K10Au2AsP3 in P3m1 by GGA-PBEsol → crystal density 3.087 g/cc, average nearest-neighbor distance ⟨d$_{NN}$⟩ 2.922 Å, a-axis lattice constant 5.619 Å, c-axis length 18.75 Å, average As nearest-neighbor distance 2.509 Å, average P nearest-neighbor distance 2.378 Å
In3Ga3AsP5 in Cm by GGA-PBEsol → crystal density 4.687 g/cc, average nearest-neighbor distance ⟨d$_{NN}$⟩ 2.418 Å, a-axis lattice constant 6.965 Å, length of lattice vector b 12.06 Å, c-axis length 7.002 Å, angle between the a and c axes of the conventional cell 109.3 deg
4H-Si in P63/mmc by GGA-PBE → crystal density 2.284 g/cc, average nearest-neighbor distance ⟨d$_{NN}$⟩ 2.364 Å, a-axis lattice constant 3.858 Å, c-axis length 12.67 Å, average distance between Si and its 4 nearest neighbours 2.367 Å; vs experiment: a = 3.837, c = 12.586 Å (4-layer polytype, synchrotron X-ray diffraction); Si (diamond, Fd-3m): density = 2.329 g/cm³ (300 K)
hexagonal Ni2 Si1 in P$\bar{6}$2m by GGA-PBEsol → crystal density 7.554 g/cc, average nearest-neighbor distance ⟨d$_{NN}$⟩ 2.324 Å, a-axis lattice constant 6.405 Å, c-axis length 2.700 Å, average distance between Ni and its 4 nearest neighbours 2.355 Å; vs experiment: Ni2 Si1 (Pnma): density = 7.4 g/cm³ (300 K)
orthorhombic Br1 Cl5 Rb2 Sn2 in Cmmm by GGA-PBEsol → crystal density 3.239 g/cc, average nearest-neighbor distance ⟨d$_{NN}$⟩ 2.909 Å, a-axis lattice constant 11.01 Å, length of lattice vector b 11.33 Å, c-axis length 5.472 Å, average distance between Sn and its 6 nearest neighbours 2.779 Å
Rb3NaMg4F12 in Im-3m by GGA-PBE → crystal density 3.696 g/cc, average nearest-neighbor distance ⟨d$_{NN}$⟩ 2.207 Å, a-axis lattice constant 8.159 Å, average distance between Rb and its 12 nearest neighbours 2.899 Å, average distance between Na and its 12 nearest neighbours 2.842 Å
YScAl3N5 in Cm by GGA-PBEsol → crystal density 4.628 g/cc, average nearest-neighbor distance ⟨d$_{NN}$⟩ 2.066 Å, a-axis lattice constant 10.08 Å, length of lattice vector b 3.034 Å, c-axis length 7.562 Å, angle between the a and c axes of the conventional cell 117.9 deg
tetragonal Ge3 Sn1 in P$\bar{4}$m2 by GGA-PBE → crystal density 5.202 g/cc, average nearest-neighbor distance ⟨d$_{NN}$⟩ 2.565 Å, average distance between Ge and its 4 nearest neighbours 2.575 Å, average distance between Sn and its 4 nearest neighbours 2.655 Å
monoclinic Ge1 Si1 in P2$_1$ by r²SCAN → crystal density 4.283 g/cc, average nearest-neighbor distance ⟨d$_{NN}$⟩ 2.413 Å, a-axis lattice constant 5.806 Å, length of lattice vector b 6.932 Å, c-axis length 5.821 Å, angle between the a and c axes of the conventional cell 90.08 deg
MgCdF4 in P4/mmm by GGA-PBEsol → crystal density 5.082 g/cc, average nearest-neighbor distance ⟨d$_{NN}$⟩ 2.205 Å, average distance between Cd and its 8 nearest neighbours 2.304 Å, average distance between Mg and its 8 nearest neighbours 2.186 Å
Sn5Si3 in P-43m by GGA-PBEsol → crystal density 4.886 g/cc, average nearest-neighbor distance ⟨d$_{NN}$⟩ 2.639 Å, a-axis lattice constant 6.130 Å, average distance between Si and its 4 nearest neighbours 2.621 Å, average distance between Sn and its 4 nearest neighbours 2.677 Å
monoclinic S2 Se1 Sn4 Te5 in Pm by PBE+D3(BJ) → crystal density 6.336 g/cc, average nearest-neighbor distance ⟨d$_{NN}$⟩ 2.834 Å, a-axis lattice constant 7.014 Å, length of lattice vector b 4.050 Å, c-axis length 11.59 Å, angle between the a and c axes of the conventional cell 91.33 deg